Computed values

1. Rb3NaTe2 [Ibam]: HSE06 computed energy gap 2.53 eV
2. Zn3BeSe4 [P-43m], temperature: 300, grain: 20, mass of: Be, mass: 65.4: Boltzmann equation in r2SCAN, with Be's mass set to 65.4 Tr(κph)/3 at T = 300 K from the phonon Boltzmann equation at the r2SCAN level, with one atomic species assigned a different mass 15.40 W/mK, maximum directional κL at 300 K from the r2SCAN phonon Boltzmann transport equation with one element's mass modified 15.40 W/mK, lattice thermal conductivity along the least conductive direction at 300 K (BTE, r2SCAN, one element's atomic mass modified) 15.40 W/mK, lattice thermal conductivity anisotropy κ_max/κ_min at 300 K with one element's mass changed (BTE, r2SCAN) 1.00, direction-averaged κL at 300 K without isotope scattering (r2SCAN phonon BTE, modified atomic mass for one element) 16.25 W/mK, average phonon linewidth-to-frequency ratio at 300 K from the r2SCAN Boltzmann transport equation with the mass of one element modified 0.72 %
3. chalcopyrite silver indium sulfide [I-42d]: strained cells' levels (r2SCAN, without spin-orbit coupling) CBM deformation potential E_def 4.1 eV
4. rock-salt GaN [Fm-3m]: r²SCAN calculated density 7.42 g/cm³, signed distance to the hull of all other phases (positive above) 475 meV per atom, energy of cohesion 3.99 eV/atom; vs measured: GaN (wurtzite, P63mc): density = 6.15 g/cm³, cohesive energy = 4.64 eV per atom
5. BaZnO2 (barium zincate) [P3_121]: PBE0 V/N 16.8 A^3/atom; vs measured: volume = 16.84 Å³/atom (diffraction)
6. Ti3MnCo4 [Im-3m]: r²SCAN calculated density 7.02 g/cm³, signed distance to the hull of all other phases (positive above) 24 meV per atom, energy of cohesion 4.91 eV/atom, total density of states (TDOS) at EF 0.61 per eV per atom
7. CdInPSe [R3m]: r²SCAN calculated density 5.15 g/cm³, signed distance to the hull of all other phases (positive above) 19 meV per atom, energy of cohesion 2.90 eV/atom
8. ScZr4N4 [I4/m]: r²SCAN current spin polarisation (positive for majority spin) 0.00 %, smallest unscreened plasma frequency for any polarisation direction 3.68 eV, free-carrier plasma frequency along the direction where it is highest 4.85 eV, ρλ figure of merit 15.3 10⁻¹⁶ Ω m², ρ0λ along the optimal transport axis 12.4 10⁻¹⁶ Ω m², resistivity times electron mean free path along the axis where the product is largest 17.3 10⁻¹⁶ Ω m²
9. Hf3SiO8 [P-43m]: r²SCAN net magnetization 0.00 Bohr magnetons per atom
10. Ca2UO5 (dicalcium uranate) [P2_1/c], (001) surface plane: r²SCAN E_surf 0.87 J/m^2
11. wurtzite-derived Zn3MoN4, temperature: 900, bands: hse06, doping: 19: r2SCAN's bands fitted to HSE06's (with spin-orbit coupling) Eg used (HSE06+SOC, < 0 for band overlap) 3.28 eV
12. Er3Tl4 [R-3]: isotropic Eliashberg theory in r2SCAN superconducting Tc within the isotropic approximation to Eliashberg theory 3.0 K
13. Y2ZrN3 [I4/mmm]: r²SCAN G-modulus 144 GPa, modulus of elasticity 345 GPa
14. Zn4O3Te [I-42m], (102) surface plane: r²SCAN ionisation energy 5.68 eV
15. ZnAlON [Pmc2_1]: HSE06 computed smallest valence-to-conduction band separation at the same k-point 2.51 eV
16. BaNb2O6 (barium metaniobate) [Pmma]: HSE06 computed smallest valence-to-conduction band separation at the same k-point 3.95 eV, computed energy gap including spin-orbit interaction 3.31 eV, calculated density 5.53 g/cm³, signed distance to the hull of all other phases (positive above) 35 meV per atom; vs measured: BaNb2O6 (C2221): band gap = 3.84 eV (powder, diffuse reflectance); BaNb2O6 (orthorhombic): density = 5.44 g/cm³ (298 K)
17. Si5Te6 [R-3m]: r2SCAN+D4 net magnetization 0.00 Bohr magnetons per atom
18. Zr3SnO8 [P-43m]: r²SCAN computed smallest valence-to-conduction band separation at the same k-point 4.68 eV
19. VMn2Ge3 [Cmmm], (010) surface plane: r²SCAN E_surf 1.31 J/m^2
20. Mn4RuGa5 [P4/mmm]: r2SCAN+DMFT at 600 K with a fixed double counting, paramagnetic, with an assumed rate for phonons ρ(T = 600 K) calculated within DMFT 164 micro-ohm cm, DMFT Seebeck coefficient at 600 K 4.2 μV K⁻¹
21. ZnSc2Se4 spinel, start: HSE06: G0W0@HSE06 (with r2SCAN's spin-orbit coupling added) smallest direct quasiparticle gap from G0W0 on top of HSE06, including SOC 1.57 eV, excess of the smallest direct quasiparticle bandgap over the fundamental one in one-shot GW from HSE06, with spin–orbit interaction 0.00 eV
22. Ga4SnO8 [C2/m]: AMSET without the carriers' screening of phonons (r2SCAN's bands fitted to HSE06's, with spin-orbit coupling) μe (AMSET, 900 K) 17 cm²/Vs, maximum n-type power factor at 900 K (AMSET) 2.5 μW/(cm K²), thermoelectric power from AMSET for 10¹⁹ electrons/cm³ at 900 K -263 μV K⁻¹, peak n-type ZT at 900 K with an assumed lattice thermal conductivity 0.18, AMSET electron mobility along the second-best axis at 900 K 17 cm²/Vs, Fröhlich scattering rate for electrons in the pristine material at 900 K 338.1 per ps
23. BaCaSn [Pnma]: r2SCAN's bands fitted to HSE06's (with spin-orbit coupling) electronic band gap used (HSE06 hybrid functional, spin-orbit effects included) 0.54 eV
24. Ba3WN4 [Pbca]: HSEsol heat of formation -1.03 eV/atom
25. Ba2YBiO6 [Fm-3m]: HSE06+D3 net magnetization 0.00 Bohr magnetons per atom
26. Eu3Si6O9N4 [P3]: HSE06 computed energy gap 2.44 eV
27. alpha-KNO3 [Pnma]: r2SCANh net magnetization 0.00 Bohr magnetons per atom
28. chromium vanadate-III, temperature: 300, grain: 50, mass of: O, mass: 78.0: Boltzmann equation in the hybrid HSE06, with O's mass set to 78 (remark: without scattering by spins) direction-averaged lattice thermal conductivity κ_lat at 300 K from the HSE06 phonon BTE with one element's atomic mass altered 15.37 W/mK, phonon thermal conductivity κph in the best heat-conducting direction at 300 K from HSE06 Boltzmann transport, with the mass of one atomic species altered 16.04 W/mK, lowest directional κL at 300 K from the HSE06 phonon Boltzmann transport equation with one element's mass modified 14.97 W/mK, lattice thermal conductivity anisotropy ratio κ_max/κ_min at 300 K (BTE, HSE06, one element's mass changed) 1.07, mean lattice thermal conductivity κl at 300 K from HSE06 Boltzmann transport, with all elements monoisotopic and one assigned a different mass 15.44 W/mK, a-axis lattice thermal conductivity at 300 K (BTE, HSE06, atomic mass of one element modified) 16.04 W/mK
29. In3Se4 [P-3m1]: r²SCAN V/N 29.3 A^3/atom
30. Ca3PdSi3 [C2/m], spin-orbit: if heavy: isotropic Eliashberg theory in r2SCAN isotropic Eliashberg Tc (r2SCAN, SOC-corrected where applicable) 0.0 K
31. CaZr5O11 [Cmcm]: r²SCAN calculated density 4.52 g/cm³, signed distance to the hull of all other phases (positive above) 81 meV per atom, energy of cohesion 7.25 eV/atom
32. NiPd2Te2 [Ibam]: r²SCAN compression modulus 97 GPa